sodalite-type Al$_6$Ca$_4$O$_{13}$, Y incorporated on the Ca sublattice, 1 in 8
functional: r2SCAN+D3(BJ)-ATM
remark: doubtful
total magnetic moment per cell: 0.384 Bohr magnetons
max. atomic spin moment m$_s$: 0.004 Bohr magnetons

Ag$_{10}$AsPZn$_2$ (I4/mmm, tetragonal)
functional: BEEF-vdW
formation energy per atom: 0.1 eV/atom

(100)-oriented AsRhTe surface (Pca2$_1$, orthorhombic), 9.2 Å film
functional: GW (G₀W₀@r2SCAN)
remark: doubtful
calculated E$_{gap}$: 0.6 eV

BaSrPtO$_3$ (barium strontium platinum oxide) (C2/m, monoclinic), (100) surface plane, 12.9 Å film
functional: GGA-PBEsol
ionization potential: 2.1 eV

Ba$_3$Ti$_2$PbO$_9$ (barium titanium lead oxide) (Amm2, orthorhombic), neutral Ti monovacancy, 30-atom cell
functional: DD-RSH-CAM
remark: doubtful
calculated largest energy gap near the Fermi level: 1.500 eV

(11$\bar{2}$0)-oriented AuC$_2$SiTa$_4$ surface (P$\bar{6}$m2, hexagonal), 7.9 Å film
functional: SOGGA
work function φ: 4.2 eV

TiV$_5$Cr$_2$ intermetallic (I4/mmm, tetragonal)
functional: GGA-PBEsol
average DOS within approximately ±0.4 eV of the Fermi level: 1.452 states/eV per atom

Mg3Zn4S7 (Cm), neutral S vacancy (site 7 of 7), 42-atom cell, from the pure elements
functional: GGA-PBEsol
energy of formation: 3.8 eV

ZnIn$_2$ intermetallic (Fm$\bar{3}$m, cubic), Ge incorporated on the In sublattice, 1 in 16
functional: BLYP
remark: doubtful: it includes the strain energy of another functional's geometry
energy of substitution: 0.5 eV

Ca2HgSn (Fm-3m), (110) surface, 16.0 Å film
functional: rev-vdW-DF2
remark: doubtful: it includes the strain energy of another functional's geometry
surface energy γ: 0.7 J/m²

SrYF5 (C2/c), Ti substituting for Y, 1 in 4
functional: GGA-PBEsol
total magnetic moment per cell: 1 Bohr magnetons
max. atomic spin moment m$_s$: 0.794 Bohr magnetons

Ba$_2$SrSnO (barium strontium tin oxide) (P4/mmm, tetragonal)
functional: LDA
remark: doubtful: it includes the strain energy of another functional's geometry
formation energy referenced to the Pm$\bar{3}$m phases of Ba$_3$SnO and Sr$_3$SnO: 22.60 meV per atom

TiAu3Zn2 (P4/mmm), Cu substituting for Zn, 1 in 8
functional: LDA
remark: doubtful: it includes the strain energy of another functional's geometry
energy of substitution: 0.4 eV

VPd$_5$ intermetallic (Cmmm, orthorhombic), (100) surface plane, 3.8 Å film
functional: optPBE-vdW
remark: doubtful: it includes the strain energy of another functional's geometry
surface energy γ: 1.7 J/m²

LaAlGe (lanthanum aluminum germanide) (P6$_3$/mmc, hexagonal), neutral La monovacancy (site 2 of 2), 48-atom cell
functional: GGA-PBEsol
average DOS within approximately ±0.4 eV of the Fermi level: 0.333 states/eV per atom

HfZr3N2 (Amm2), (010) surface, 7.6 Å film
functional: r²SCAN
average DOS within approximately ±0.2 eV of the Fermi level: 0.588 states/eV per atom

CoGe$_2$O$_7$Sr$_2$ (P$\bar{4}$2$_1$m, tetragonal), neutral Co-on-Sr antisite defect, 48-atom cell, from the pure elements
functional: r²SCAN
energy of formation: 6.6 eV

CoNiAl intermetallic (I4$_1$md, tetragonal)
functional: r²SCAN
a-axis lattice constant: 3.519 Å
lattice constant c: 22.37 Å

Cs$_2$TlMnCl$_6$ (cesium thallium manganese chloride) (Fm$\bar{3}$m, cubic), (110) surface plane, 7.5 Å film
functional: LDA
magnetic moment per atom: 0.4 μ_B/atom

beta-GaSe (P63/mmc)
functional: GGA-PBEsol
calculated largest energy gap near the Fermi level: 0.870 eV
calculated electronic gap between occupied and empty levels: 0.870 eV
experimental value: band gap = 2.0 eV

C$_6$MoSi$_2$W$_3$ (P3m1, trigonal)
functional: GGA-PBEsol
average DOS within approximately ±0.4 eV of the Fermi level: 0.484 states/eV per atom

Nb$_6$RhAu intermetallic (Pm$\bar{3}$, cubic)
functional: PBEsol+DMFT
largest long-lived d-shell local moment in the paramagnetic state: 0.127 Bohr magnetons
maximum equal-time d-shell moment: 1.744 Bohr magnetons

LaPt$_2$Al$_3$ intermetallic (P6/mmm, hexagonal), neutral Pt monovacancy, 36-atom cell
functional: TM
average DOS within approximately ±0.4 eV of the Fermi level: 0.516 states/eV per atom

C$_2$PSeTi$_4$ (P$\bar{6}$m2, hexagonal), neutral C monovacancy, 32-atom cell, from the pure elements
functional: GGA-PBEsol
energy of formation: 2.5 eV

Ag3GeTe4 (Pmn21)
functional: r²SCAN
calculated E$_{gap}$: 0.0 eV

Ca3Ga3Si2TaO14 (P321), Cl substituting for O (next to 1 Ga and 1 Si), 1 in 28
functional: SG4
calculated largest energy gap near the Fermi level: 3.749 eV
calculated electronic gap between occupied and empty levels: 0.000 eV

PtPdNi2 (R3m), (11-20) surface, 5.3 Å film
functional: r²SCAN
⟨d$_{NN}$⟩: 2.488 Å
film thickness measured between the outermost atomic centers: 4.143 Å
minimum distance between any two atoms: 2.384 Å

Ga5NP4 (Imm2)
functional: PET-MAD-S 1.6 (machine-learned potential)
incompressibility: 91 GPa

Ta$_2$Pd intermetallic (Fmmm, orthorhombic), (010) surface plane, 12.8 Å film
functional: optB88-vdW
work function φ: 4.6 eV

PPd$_6$S$_7$Y$_2$ (R3, rhombohedral), far pair
functional: PET-OMat-S (machine-learned potential)
defect–defect interaction energy (negative if attractive): 0.015 eV

cubic Cr$_2$CuO$_4$, neutral O monovacancy, 28-atom cell
functional: r²SCAN
average DOS within approximately ±0.4 eV of the Fermi level: 0.418 states/eV per atom
spin polarisation near the Fermi level: 99.43 %
total magnetic moment per cell: 22 Bohr magnetons
max. atomic spin moment m$_s$: 2.591 Bohr magnetons

RbTlS$_5$ (rubidium thallium sulfide) (Cm, monoclinic), neutral S monovacancy (site 1 of 3), 28-atom cell, from the pure elements
functional: LDA
remark: doubtful: it includes the strain energy of another functional's geometry
energy of formation: 0.4 eV